Calculated properties

We ran r2SCAN+rVV10 on the MoCoGa(1 1 0) surface (No. 216) (9.8 Å thick film) and found that its surface energy per unit area is 3.00 J/m^2.
When Zn substituting for Ga in BaPd3Ga4 (P4/mmm) (1 in 16) is calculated with HSE06, the electronic density of states near the Fermi level (within about 0.4 eV) is 0.367 states/eV per atom.
When the Zn3SSeTe(1 0 0) surface (No. 44) (4.0 Å thick film) is calculated with PBEsol, the E_vac − E_CBM is 3.30 eV.
When a nanosheet of Sn2Se3 (No. 166) (1-layer slab) is calculated with r2SCAN+D3(BJ), the electronic density of states near the Fermi level (within about 0.2 eV) is 0.339 states/eV per atom.
When a thin (100)-oriented layer of AgCu7 (ca. 7 Å thick, outermost silver exchanged for rhodium) is calculated with N12-SX, the workfunction is 4.36 eV.
We ran PBEsol on the (001) surface of NaSO4 (P-1) (11.5 Å film) and found that its E_vac − E_CBM is 3.33 eV.
We ran PBEsol on the CuSO4(1 0 1) surface (No. 112) (11.8 Å thick film) and found that its surface energy per unit area is 0.06 J/m^2.
We ran PET-OMat-S (machine-learned potential) on the neutral Au_Ga defect (8-fold site) in LaAu4Ga3 (No. 123) (relative to the pure elements, supercell of 32 atoms) and found that its E_form is 0.68 eV.
When a nanosheet of YFBr2 is calculated with HSE06, the lattice parameter along the a axis is 4.122 Å, the cell parameter along the b axis is 4.320 Å and the vertical distance between the top and bottom atoms is 3.834 Å.
We ran LDA on the CoNiCu4(0 1 0) surface (No. 8) (7.4 Å thick film) (remark: doubtful: it includes the strain energy of another functional's geometry) and found that its surface energy per unit area is 2.75 J/m^2.
We ran PBEsol on MgMnPd6 (No. 107) and found that its electronic density of states near the Fermi level (within about 0.2 eV) is 0.955 states/eV per atom, its spin polarisation near the Fermi level is 3.66 %, its Hill-averaged shear modulus GH is 58.71 GPa, its polycrystalline Young's modulus (Hill) is 157.4 GPa, its second-order elastic constant C11 is 208.1 GPa and its second-order elastic constant C12 is 147.1 GPa.
We ran PBEsol on a thin (10-10)-oriented layer of Ti6NiAs2 (thickness t ≈ 12 Å (ordered-cell indices), Hf substitution at the outermost Ti sites) (remark: doubtful) and found that its workfunction is 3.85 eV.
We ran HSE06 on the Ca_Y defect in perovskite LaYO3 (sublattice concentration 1/8) (remark: doubtful: the run may have ended in a false, metastable or unconverged electronic or spin state) and found that its largest single-site spin moment (m_max) is 0.128 μB.
When SrMg2Rh (No. 63) is calculated with r²SCAN, the electronic density of states near the Fermi level (within about 0.2 eV) is 0.472 states/eV per atom.
When the neutral Pt_i defect in Ir2Pt6GeSi7 (No. 6) (relative to the pure elements, supercell of 32 atoms) is calculated with LDA (remark: doubtful: it includes the strain energy of another functional's geometry), the E_form is 1.50 eV.
We ran PET-OMat-S+D3(BJ) (machine-learned potential) on Sc2In2GaN5 (R3m) and found that its Hill-averaged shear modulus GH is 106.3 GPa, its polycrystalline Young's modulus (Hill) is 268.9 GPa, its second-order elastic constant C11 is 356.6 GPa, its second-order elastic constant C12 is 128.0 GPa, its second-order elastic constant C13 is 94.07 GPa and its second-order elastic constant C33 is 371.6 GPa.
When the neutral V_Ca defect (site 2 of 2) in Ca2SnGeTe4 (No. 10) (relative to the pure elements, supercell of 32 atoms) is calculated with r²SCAN, the E_form is 4.28 eV.
When the Cl_O defect (site 1 of 3) in V3O7 (No. 59) (sublattice concentration 1/28) is calculated with LDA (remark: doubtful: the moment doesn't fit the electron count, so bands are partly filled on this k-mesh), the total magnetization of the cell is 4.648 μB and the largest single-site spin moment (m_max) is 1.236 μB.
When the V4MoPt5(1 1 0) surface (No. 123) (5.7 Å thick film) is calculated with PBEsol, the electronic density of states near the Fermi level (within about 0.2 eV) is 1.153 states/eV per atom.
When MgZn2O3 (alloy, P63mc) is measured, the band gap is 3.99 eV (film, optical transmission). When the neutral V_O defect (next to 2 Mg and 2 Zn) in MgZn2O3 (No. 119) (calculated in a cell of 30 atoms) is calculated with PBE0@PBE, the calculated max. energy gap near EF is 3.677 eV and the calculated HOMO-LUMO energy gap ΔEHL is 3.677 eV.
When the MnAuO3(1 0 0) surface (No. 11) (13.3 Å thick film) is calculated with PET-OMat-S (machine-learned potential) (remark: not the ground state), the surface energy per unit area is 1.00 J/m^2.
We ran r2SCAN+D3(BJ) on WSTe (No. 160) and found that its V/N is 21.6 Å3/atom.
When Nb substituting for Ti in a sheet of TiPtSe4 (1 in 6) is calculated with vdW-DF-cx, the workfunction is 4.73 eV.
We ran r²SCAN on SrPdP (No. 38) and found that its theoretical density is 5.652 g/cc, its ⟨dNN⟩ is 2.681 Å, its lattice parameter along the a axis is 4.457 Å, its cell parameter along the b axis is 4.139 Å, its c-axis lattice parameter is 7.168 Å and its mean interatomic distance between strontium and its 10 nearest neighbouring atoms is 3.267 Å.
When CoNiPt2 (No. 123) is calculated with rMS-RPBEl, the total magnetic moment per atom is 0.90 μB/atom.
We ran r²SCAN on TaNbPd6 (No. 187) and found that its electronic density of states near the Fermi level (within about 0.4 eV) is 0.479 states/eV per atom, its Hill-averaged shear modulus GH is 89.06 GPa, its polycrystalline Young's modulus (Hill) is 235.4 GPa, its mixing enthalpy with respect to P63/mmc NbPd3 and P63/mmc TaPd3 is -0.918 meV atom⁻¹, its VRH Poisson's ratio is 0.322 and its longitudinal wave velocity of the polycrystalline aggregate is 5.225 km/s.
We ran r²SCAN on CeCuOTe (No. 129) and found that its largest single-site spin moment (m_max) is 0.921 μB.
When the Pt_Cu defect in stannite Cu2ZnGeSe4 (sublattice concentration 1/8) is calculated with BEEF-vdW, the calculated HOMO-LUMO energy gap ΔEHL is 0.000 eV.
In the lab, HfTiO4 (orthorhombic, Pbcn) shows an optical gap of 3.42 eV (nanostructure, nanocrystalline sputtered film, allowed indirect transition, optical transmission). When the Pd_Ti defect in HfTiO4 (No. 30) (sublattice concentration 1/4) is calculated with GW (G0W0@HSE06), the calculated max. energy gap near EF is 3.540 eV and the calculated HOMO-LUMO energy gap ΔEHL is 3.540 eV.
When the Sc2TiRu3Si3(0 1 0) surface (No. 38) (17.4 Å thick film) is calculated with HSE06, the electronic density of states near the Fermi level (within about 0.2 eV) is 0.334 states/eV per atom.
We ran TM on FrAgF5 (C2/m) (remark: doubtful: the k-points may have missed a band edge, or a crossing of bands) and found that its electronic density of states near the Fermi level (within about 0.4 eV) is 0.075 states/eV per atom.
We ran LDA on ZnGa2PoTe3 (No. 8) (remark: doubtful: the gap is so narrow that the bands may be inverted) and found that its reciprocal of the direction-averaged inverse hole effective mass is 0.224 m_0.